Simulation summary

With PBE0, we obtain for ordered Hf$_{0.5}$Zr$_{0.5}$O$_{2}$ in Cmmm (+1.5% biaxial strain in the (100) plane) a theoretical band gap E$_{g}$ of 5.97 eV.
Calculations on ordered Mg$_{0.5}$Hg$_{0.5}$Te in Pmn2$_{1}$ (at 1 GPa) with HSE06 yield a theoretical band gap E$_{g}$ of 1.39 eV.
Calculations on B3N2P in I-4m2 (-2.4% uniaxial strain along [110], other dimensions held) with GGA-PBEsol yield a theoretical band gap E$_{g}$ of 0.65 eV.
With HSE03, we obtain for Ti$_{6}$ZrHf$_{2}$CN$_{2}$ in Cm a theoretical band gap E$_{g}$ of 0.00 eV.
Calculations on Mo$_{2}$VTiO$_{6}$ in R3 (+1.2% biaxial strain in the (0001) plane) with HSE06 (remark: doubtful) yield a theoretical band gap E$_{g}$ of 1.20 eV.
With LDA, we obtain for CdPd$_{2}$Pt in P4/mmm a theoretical band gap E$_{g}$ of 0.00 eV.
With r²SCAN0, we obtain for SnGa$_{4}$As$_{2}$Se in I$\bar{4}$2m a theoretical band gap E$_{g}$ of 1.81 eV.
With DD-r²SCANH, we obtain for Zn$_{4}$MgSSe$_{4}$ in I$\bar{4}$m2 (-1% uniaxial strain along [001]) a theoretical band gap E$_{g}$ of 3.22 eV.
Calculations on SnPtS3Se in Pm with RS-DDH yield a theoretical band gap E$_{g}$ of 1.43 eV.
With PBEsol+DMFT, we obtain for 3R-MoSe$_{2}$ a theoretical band gap E$_{g}$ of 0.99 eV. Experimentally, MoSe2 (R3m) has an optical gap of 1.54 eV (nanostructure, 1 layer, photoluminescence).
Calculations on BeRbP in P6$_{3}$/mmc (on the lattice of KBeP) with LDA yield a theoretical band gap E$_{g}$ of 0.74 eV.
With HISS, we obtain for Al$_{3}$WHf$_{2}$ in R$\bar{3}$m a theoretical band gap E$_{g}$ of 0.00 eV.
With r²SCAN, we obtain for LaGeNO$_{2}$ in Imma a theoretical band gap E$_{g}$ of 1.43 eV.
With HSE06, we obtain for MgGeO$_{3}$ in C2/m a theoretical band gap E$_{g}$ of 4.78 eV. When MgGeO3 (Pbca) is measured, the optical gap is 5.68 eV (polycrystal, 295 K, diffuse reflectance).
With HSE06, we obtain for GaSi$_{3}$C$_{3}$N in Pm a theoretical band gap E$_{g}$ of 3.60 eV.
With LDA, we obtain for PdTeO$_{3}$ in P2$_{1}$/m a theoretical band gap E$_{g}$ of 0.42 eV.